## NaNiSe2 (space group C2/c)
DFT-PBEsol results
calculated band-gap energy: 0.00 eV

## sodium bismuth fluoride (11-20) (space group R-3m), 6.0 Å film
rSCAN results
calculated band-gap energy: 4.15 eV

## hafnium tin oxide (HfSnO<sub>4</sub>) (space group Cmmm), (010) surface, 6.9 Å thick layer
DFT-PBE results
calculated band-gap energy: 2.60 eV

## SnSiO4 (space group Pmn21), (100) surface, 4.4 Å film
PBE0@PBE results
calculated band-gap energy: 2.08 eV

## ordered MgS<sub>0.5</sub>Se<sub>0.5</sub> (space group P3m1), (11-20) surface, 8.3 Å thick layer
DFT-PBE results
calculated band-gap energy: 2.98 eV

## aluminum oxide (Al<sub>2</sub>O<sub>3</sub>) (space group R-3), (11-20) surface, 9.6 Å thick layer
PBE0@PBE results
calculated band-gap energy: 6.22 eV
measured: bulk Al2O3 (phase not stated): band gap = 9.2 eV

## Zn<sub>5</sub>CdTeS<sub>2</sub>Se<sub>3</sub> (space group Cm)
DFT-PBE results
calculated band-gap energy: 0.86 eV

## In<sub>3</sub>AsSb<sub>2</sub> (space group I-4m2)
WC results
calculated band-gap energy: 0.00 eV

## α-platinum dioxide (space group P-3m1), 2D sheet, thickness of 4 layers
HSE03 results
calculated band-gap energy: 2.74 eV
measured: PtO2 (P-3m1): band gap = 1.8 eV (nanostructure, quoted from Jin et al.)

## ordered Sc<sub>0.6</sub>Al<sub>0.4</sub>N (space group Immm), (010) surface, 4.4 Å thick layer
DFT-PBE results
calculated band-gap energy: 1.11 eV

## antimony triselenide (Sb<sub>2</sub>Se<sub>3</sub>) (space group Pnma), 2D sheet, thickness of 3 layers
HSE06@PBE results
calculated band-gap energy: 1.24 eV
measured: bulk Sb2Se3 (orthorhombic, Pnma): band gap = 1.2 eV

## Fe-Ru compound FeRu (space group Fd-3m), (001) surface, 3.7 Å thick layer
r2SCAN+rVV10 results
remark: not the ground state
calculated band-gap energy: 0.00 eV

## PdNiGe2 (space group Pmn21), (010) surface, 16.7 Å film
DFT-PBE results
calculated band-gap energy: 0.00 eV

## NaKH<sub>2</sub>Se<sub>2</sub> (space group Pm)
PBE0+D3(BJ) results
calculated band-gap energy: 4.08 eV

## Ir, (111) film, about 11 Å thick, with Ru for the outermost Ir
PW91 results
calculated band-gap energy: 0.00 eV

## bismuth oxyselenide (Bi<sub>2</sub>O<sub>2</sub>Se) (space group I4/mmm), (101) surface, 3.7 Å thick layer
DFT-PBEsol results
calculated band-gap energy: 1.67 eV

## TiHf<sub>2</sub>GeO<sub>8</sub> (space group P1)
GW (G0W0@PBEsol) results
calculated band-gap energy: 4.93 eV

## GeSc<sub>2</sub>SeTe<sub>3</sub> (space group Imm2), (010) surface, 8.8 Å thick layer
revPBE results
calculated band-gap energy: 0.57 eV

## PbSnSSe (space group R3m), (11-20) surface, 4.2 Å film
DFT-PBEsol results
calculated band-gap energy: 1.31 eV

## AlGaPSb (space group R3m), (11-20) surface, 4.1 Å thick layer
DFT-PBE results
calculated band-gap energy: 1.71 eV

## Cd2ZnS3 (space group C2), (100) surface, 18.0 Å film
DFT (r2SCAN) results
calculated band-gap energy: 2.04 eV

## tantalum tungsten carbide (Ta<sub>3</sub>W<sub>2</sub>C<sub>5</sub>) (space group Immm)
DFT-PBE results
calculated band-gap energy: 0.00 eV

## lead molybdenum tungsten oxide (Pb<sub>2</sub>MoWO<sub>8</sub>) (space group I-4)
DFT-PBEsol results
calculated band-gap energy: 2.71 eV

## TiSi, (010) film, about 7 Å thick, with C for the outermost Si
DFT (r2SCAN) results
calculated band-gap energy: 0.00 eV